Calculated properties

PBEsol+SOC run on Fe2Co3Ge (space group P-3m1) finished: electronic density of states near the Fermi level (within about 0.2 eV) = 0.911 states/eV per atom, largest single-site spin moment (m_max) = 2.796 μ_B, maximum on-site orbital magnetic moment (absolute value) = 0.066 μ_B
r2SCAN+SOC run on HfZr3Ru4Sb4 (space group P-43m) finished: E_form = -0.65 eV/atom
r2SCAN run on ordered Hf₀.₅Ti₀.₅N (space group P3̄m1, no. 164) finished: atomic volume = 10.6 Å³/atom
PBEsol run on ScPtPdIn (space group F-43m), -3.6% biaxial strain in the (111) plane finished: electronic density of states near the Fermi level (within about 0.2 eV) = 0.458 states/eV per atom, average electron speed at the Fermi level = 6.696 10⁵ m/s, elastic strain energy = 39.67 meV per atom, average in-plane stress (σxx + σyy)/2 (tensile > 0) = -10.48 GPa
PBEsol run on Sr₂CdP₂ (space group Cmc2₁, no. 36) (remark: doubtful) finished: mean electronic dielectric constant ε∞ = 9.446, long-wavelength index of refraction (isotropic average) = 3.073
CAM-B3LYP run on magnesium orthosilicate (space group Fd3̄m, no. 227) finished: calculated minimum direct band gap = 10.45 eV; vs observed: Mg2SiO4 (forsterite, Pnma): band gap 8.4 eV (single crystal)
r2SCAN+SOC run on L12 Pt₃Sn, -1% biaxial strain parallel to (001) finished: electronic density of states near the Fermi level (within about 0.2 eV) = 0.320 states/eV per atom, average electron speed at the Fermi level = 2.683 10⁵ m/s, elastic strain energy = 2.523 meV per atom, average in-plane stress (σxx + σyy)/2 (tensile > 0) = -2.555 GPa
PBEsol+SOC run on GdAg2Si2 (space group I4/mmm) finished: electronic density of states near the Fermi level (within about 0.4 eV) = 0.574 states/eV per atom, largest single-site spin moment (m_max) = 6.727 μ_B, maximum on-site orbital magnetic moment (absolute value) = 0.087 μ_B
LDA run on ZrS3 (space group P21/m), +1% uniaxial strain along [100] finished: atomic volume = 19.7 Å³/atom
r2SCAN run on Ga₃AlAsBi₃ (space group Pmm2, no. 25) (remark: metallic, and in good metals electrons carry most of the heat; the lattice part leaves out scattering by electrons, so may be too high) finished: lowest Γ-point phonon frequency excluding acoustic modes (imaginary reported as negative) = 36.32 cm-1, mean κ_lat (T = 300 K) = 11.58 W/mK, orientation-averaged phonon thermal conductivity at 300 K for isotopically pure material = 11.63 W/mK
r2SCAN run on BaPdSnSi₂ (space group I4mm, no. 107), shear strain of +3% between the [001] and [110] directions finished: electronic density of states near the Fermi level (within about 0.2 eV) = 0.346 states/eV per atom, elastic strain energy = 3.005 meV per atom, shear stress component = 1.404 GPa
r2SCAN+D3(BJ) run on WVS₃Se (space group P3m1, no. 156), +0.5% biaxial strain parallel to (0001) finished: atomic volume = 18.4 Å³/atom
HISS run on Ba₂MoZnN (space group P4/mmm, no. 123) finished: calculated E_gap = 0.00 eV
vdW-DF-C09 run on LGSe (space group P4̄m2, no. 115) finished: atomic volume = 23.2 Å³/atom; vs observed: LiGaSe2 (Pna21): volume 22.98 Å³/atom (diffraction)
HSE06 run on MgPb₅ (space group P6̄2m, no. 189) finished: electronic density of states near the Fermi level (within about 0.2 eV) = 0.492 states/eV per atom
evGW0@r2SCAN run on tetradymite-type Bi₂Te₂Se (space group R3̄m, no. 166), shear strain of +3.6% between the [112̄0] and [11̄00] directions finished: calculated minimum direct band gap = 0.621 eV; vs observed: unstrained Bi2Te2Se (kawazulite, rhombohedral tetradymite-type, R-3m): band gap 0.3 eV (single crystal, 295 K, infrared reflectance with Kramers-Kronig analysis)
r2SCAN+rVV10 run on WC-type molybdenum mononitride (space group P6̄m2, no. 187) finished: electronic density of states near the Fermi level (within about 0.4 eV) = 0.538 states/eV per atom
HSE06 run on TaAuNi₂ (space group I4/mmm, no. 139) finished: atomic volume = 13.7 Å³/atom
PET-MAD-S 1.6+D3(BJ) (machine-learned potential) run on Ca₄SeSF₄ (space group Cmmm, no. 65) finished: E_form = -3.50 eV/atom
MACE-MPA-0 (machine-learned potential) run on Ag₂Au₂SnPbO₄ (space group C2, no. 5) finished: K0 = 36 GPa
PBEsol run on Ti₆SnPb (space group Amm2, no. 38) finished: calculated E_gap = 0.00 eV
SOGGA11 run on titanium dioxide (space group C2/m, no. 12) finished: mean electronic dielectric constant ε∞ = 5.841, long-wavelength index of refraction (isotropic average) = 2.417; vs observed: TiO2 (phase not stated): refractive index 2.7 (in the visible); TiO2 (rutile, P42/mnm): electronic permittivity 7.37 (weighted mean over directions)
r2SCAN run on LaYO3 (space group P-3m1), +2% uniaxial strain along [0001], other dimensions held finished: mean NN distance = 2.356 Å, min. La–1NN distance = 2.311 Å, maximum first-shell La–neighbour separation r_max = 2.707 Å
rigid-ion Morse (force field) run on MgSnO3 (space group P21/m) (remark: without LO-TO splitting) finished: highest Γ-point phonon frequency = 779 cm-1